Calculated properties

ZnTiCO [R3m], +1% biaxial strain in the (10-10) plane by PET-OMat-S (machine-learned potential) => average volume per atom 12.9 Å³ per atom
CsKSnCl6 [F-43m], -0.8% uniaxial strain along [001] by MACE-MPA-0 (machine-learned potential) => average volume per atom 32.1 Å³ per atom
Fe-Co compound FeCo₃ [Pm3̄m, cubic] by optB88-vdW => average volume per atom 11.0 Å³ per atom
Ti2GaB [P63/mmc] by r2SCAN => average volume per atom 14.7 Å³ per atom
sodium bismuth sulfide [C2/m, monoclinic] by PET-OMAD-S (machine-learned potential) => average volume per atom 23.5 Å³ per atom
TiSiC2 [P3m1], +1.6% biaxial strain in the (11-20) plane by PBEsol => average volume per atom 11.8 Å³ per atom
corundum-type indium oxide [R3̄c, rhombohedral] by PBEsol => average volume per atom 12.8 Å³ per atom [observed: volume 12.61 Å³/atom (diffraction)]
OsNBr [P-6m2] by LDA => average volume per atom 14.1 Å³ per atom
BaLaCu₂O₆ (barium lanthanum copper oxide) [P4/mmm, tetragonal] by SevenNet-0 (machine-learned potential) => average volume per atom 12.2 Å³ per atom
RuW7 [Im-3m], -0.8% uniaxial strain along [111] by GFN1-xTB (tight binding) => average volume per atom 16.8 Å³ per atom
coesite (silica), under biaxial strain of +2.25% in the (001) plane by BKS (force field) => average volume per atom 11.9 Å³ per atom [observed: unstrained SiO2 (C2/c): volume 11.39 Å³/atom (diffraction)]
Pt2PdNiSi4 [Pm], at 16 GPa by PBE => average volume per atom 13.4 Å³ per atom
HfWO₄ (hafnium tungsten oxide) [Pc, monoclinic], under biaxial strain of -0.75% in the (100) plane by MACE-MPA-0 (machine-learned potential) => average volume per atom 11.8 Å³ per atom
ordered Nb₀.₂₅Ta₀.₇₅Si [Pmmm, orthorhombic] by PBEsol => average volume per atom 15.5 Å³ per atom
mercury telluride [F4̄3m, cubic] by PBEsol => average volume per atom 34.6 Å³ per atom [observed: volume 33.50 Å³/atom (diffraction)]
Ru₂B₃ (ruthenium boride) [P6₃/mmc, hexagonal], under biaxial strain of -1% in the (0001) plane by PET-MAD-S 1.6 (machine-learned potential) => average volume per atom 9.2 Å³ per atom [observed: unstrained Ru2B3 (P63/mmc): volume 9.36 Å³/atom (diffraction)]
InGa4P2Sb3 [R3m] by PET-OMat-S (machine-learned potential) => average volume per atom 27.4 Å³ per atom
AlAsGaSb [R3m, rhombohedral], under biaxial strain of -2% in the (0001) plane by PBE+D3(BJ) => average volume per atom 25.4 Å³ per atom
Sr₃HfZr₂O₉ (strontium hafnium zirconium oxide) [P4/mmm, tetragonal] by r2SCAN => average volume per atom 14.1 Å³ per atom
wurtzite zinc sulfide [P6₃mc, hexagonal] by r2SCAN => average volume per atom 19.5 Å³ per atom [observed: volume 19.81 Å³/atom (diffraction)]
ordered Ge₀.₈Si₀.₂ [C2/m, monoclinic] by GFN1-xTB (tight binding) => average volume per atom 23.8 Å³ per atom
cubic lead titanate, external pressure of 8 GPa by PBEsol => average volume per atom 11.6 Å³ per atom [observed: PbTiO3 (P4mm) at ambient pressure: volume 12.63 Å³/atom (diffraction)]
CaIPSr [Pmm2, orthorhombic] by optB88-vdW => average volume per atom 42.1 Å³ per atom
Co2N3 [P-3m1] by PET-OMat-S (machine-learned potential) => average volume per atom 8.7 Å³ per atom